Computed values

UO2F2 in R-3m, sheet, 3 layers; rVV10; hole mass (harmonic mean over directions) 6.761 m_e
Pt5S2Se6Te2 in Cm, neutral Pt vacancy (next to 4 Se and 2 Te), 30-atom cell; r²SCAN+D3(BJ)-ATM+SOC; density of states within about 0.4 eV of the Fermi level 0.289 states/eV per atom
Hf4Nb2C3N3 in P2/m, neutral Hf vacancy (site 2 of 2), 24-atom cell; DFT (r2SCAN); mean outward shift of the defect site's first shell of neighbours 0.088 Å; largest shift of a host atom 0.194 Å
CrFeCo4 in P-1; DFT-PBEsol (remark: doubtful); density 9.334 g/cm³; mean distance to the nearest neighbour 2.407 Å; lattice constant a 4.621 Å; lattice constant b 4.621 Å; lattice constant c 6.490 Å; mean distance from Cr to its 12 nearest neighbours 2.434 Å
dimagnesium silicate (Mg2SiO4) in P-3m1, indium at the silicon position, 25% In; SOGGA11 (remark: doubtful: the moment doesn't fit the electron count, so bands are partly filled on this k-mesh); calculated widest gap near the Fermi level 4.295 eV; calculated gap between filled and empty levels 0.000 eV [measured: undoped Mg2SiO4 (forsterite, Pnma): band gap 8.8 eV]
NiCu2Zn3 in P-3m1, (10-10) surface, 10.6 Å film; hybrid DFT (HSE06); calculated band gap 0.00 eV
delafossite AgInO2 in R-3m, Sb substituting for In, 14.3% Sb; DFT (LDA); calculated widest gap near the Fermi level 0.406 eV; calculated gap between filled and empty levels 0.406 eV [measured: undoped AgInO2 (3-layer polytype, R-3m): band gap 2.1 eV (powder, diffuse reflectance)]
Ag3ZnIn8(111) in Pm-3m, 11.3 Å film; DFT (LDA) (remark: doubtful: it includes the strain energy of another functional's geometry); surface energy 0.72 J/m²
eldfellite (NaFeS2O8), ruthenium at the iron position, 1 in 4; MS-PBEl (remark: not the ground state); net spin moment of the cell 16 μB; largest spin moment on one atom 4.162 μB
VPd in P4/nmm; r²SCAN+D3(BJ)+SOC; volume 13.9 Å³ per atom
LaRhPdIn2(100) in P4/nmm, 6.8 Å film; DFT (r2SCAN); mean distance to the nearest neighbour 2.683 Å; distance between the film's outermost nuclei 5.450 Å; shortest distance between two atoms 2.563 Å
Hf2TaSSe5, 2D sheet; DFT (r2SCAN); lattice constant a 3.652 Å; lattice constant b 19.04 Å; height between the outermost atoms 3.213 Å
ordered Hf0.5Ti0.5O2 in Pnc2, neutral vacant titanium site, 24-atom cell, from the pure elements; AM05 (remark: doubtful: it includes the strain energy of another functional's geometry); defect formation energy 16.16 eV
HgGePAs in Cc; DFT (LDA); volume 23.5 Å³ per atom
Sr2NiGe(11-20) in R3m, 10.5 Å film; TM (remark: doubtful: it includes the strain energy of another functional's geometry); surface energy 0.82 J/m²
WAl5 in P6322; DFT (r2SCAN); density of states within about 0.4 eV of the Fermi level 0.174 states/eV per atom